DFT results

awaruite (Ni$_{3}$Fe) by PET-OMat-S (machine-learned potential) => cell volume per atom 11 Å³ per atom; vs expt.: volume 11.14 Å³/atom (diffraction)
Ba2CaHf3O9 (Amm2) by PET-OMAD-S (machine-learned potential) => cell volume per atom 14 Å³ per atom
FeNiB2 (I-4m2) by MACE-MPA-0 (machine-learned potential) => cell volume per atom 8 Å³ per atom
wurtzite CdSe (P6$_{3}$mc, No. 186) by PBE => cell volume per atom 30 Å³ per atom; vs expt.: volume 28.05 Å³/atom (diffraction)
Al3PAs2 (P3m1), -1% uniaxial strain along [11-20] by GFN1-xTB (tight binding) => cell volume per atom 21 Å³ per atom
AgCs$_{2}$SbI$_{6}$ (P4/mmm, No. 123) by PBE+D3(BJ) => cell volume per atom 44 Å³ per atom
RuNb$_{3}$N$_{4}$ (P3m1, No. 156) by MACE-MPA-0 (machine-learned potential) (remark: doubtful: it relaxed to a cell whose proportions differ from the given one's by over 8%) => cell volume per atom 11 Å³ per atom
fluorite-type CoSi$_{2}$, ε_[110] = +3%, uniaxial by GFN1-xTB (tight binding) => cell volume per atom 14 Å³ per atom; vs expt.: unstrained CoSi2 (Fm-3m): volume 12.87 Å³/atom (diffraction)
Sn$_{4}$Cu$_{3}$Au (Pmma, No. 51), -2% (001) biaxial strain by PBEsol => cell volume per atom 19 Å³ per atom
TiSi$_{2}$C$_{3}$ (P3m1, No. 156), -2.25% (0001) biaxial strain by PET-OMat-S (machine-learned potential) => cell volume per atom 11 Å³ per atom
ordered Ge$_{0.75}$Sn$_{0.25}$ (P-4m2, No. 115), +2% (100) biaxial strain by LDA => cell volume per atom 26 Å³ per atom
B$_{4}$N$_{3}$P (P3m1, No. 156) by PET-OMAD-S (machine-learned potential) => cell volume per atom 7 Å³ per atom
hexagonal InNi$_{2}$ by MACE-MPA-0 (machine-learned potential) => cell volume per atom 14 Å³ per atom; vs expt.: volume 12.97 Å³/atom (diffraction)
Al$_{5}$InN$_{5}$Sb (P3m1, No. 156), -1% (0001) biaxial strain by r2SCAN => cell volume per atom 14 Å³ per atom
InY3Al2N6 (P3m1) by LDA => cell volume per atom 15 Å³ per atom
KBaCoO3 (Cmce) by PBE+U => cell volume per atom 18 Å³ per atom
ordered Mg$_{0.5}$Hg$_{0.5}$Se (P-4m2, No. 115) by PBEsol+D3(BJ) => cell volume per atom 27 Å³ per atom
Mg2Cd4ZnS7 (R-3m), -2% biaxial strain in the (0001) plane by PET-OMAD-S (machine-learned potential) => cell volume per atom 18 Å³ per atom
Sn (P6$_{3}$/mmc, No. 194) by GFN1-xTB (tight binding) => cell volume per atom 34 Å³ per atom; vs expt.: Sn (I41/amd): volume 27.06 Å³/atom (298 K, diffraction)
Re3MoO12 (P4/mmm) by PET-OMAD-S (machine-learned potential) => cell volume per atom 13 Å³ per atom
ordered Ge$_{0.5}$Si$_{0.5}$O$_{2}$ (C222$_{1}$, No. 20) by MACE-MPA-0 (machine-learned potential) => cell volume per atom 16 Å³ per atom
1T-CrSe$_{2}$, ε_[11-20] = +1%, uniaxial by rVV10 => cell volume per atom 21 Å³ per atom
HgB2TiO6 (R-3) by PBE => cell volume per atom 11 Å³ per atom
CsCl-type AlTi by MEAM (force field) => cell volume per atom 17 Å³ per atom
ZnAg$_{2}$SiSe$_{4}$ (I-4, No. 82), ε_[100] = -1%, uniaxial by PBE => cell volume per atom 25 Å³ per atom
InGaP2 (P3m1), +2.4% biaxial strain in the (0001) plane by PBEsol => cell volume per atom 24 Å³ per atom
MgZnO2 (C2/m), -2.4% uniaxial strain along [100] by MACE-MPA-0 (machine-learned potential) => cell volume per atom 10 Å³ per atom
ordered Zr$_{0.25}$Ti$_{0.75}$O$_{2}$ (P2/m, No. 10) by rigid-ion Morse (force field) => cell volume per atom 11 Å³ per atom
MgGeO$_{3}$ (Cm, No. 8) by PBE => cell volume per atom 11 Å³ per atom; vs expt.: MgGeO3 (C2/c): volume 10.88 Å³/atom (293 K, diffraction)
Li16Sb2N8O (R-3), at 9 GPa by PBE => cell volume per atom 9 Å³ per atom
InAlO3 (Pm-3m), at 6 GPa by r2SCAN => cell volume per atom 10 Å³ per atom
raspite (WPbO$_{4}$) (P2$_{1}$/c, No. 14), ε_[100] = +1%, uniaxial by PET-OMat-S (machine-learned potential) => cell volume per atom 16 Å³ per atom; vs expt.: unstrained WPbO4 (P21/c): volume 14.89 Å³/atom (diffraction)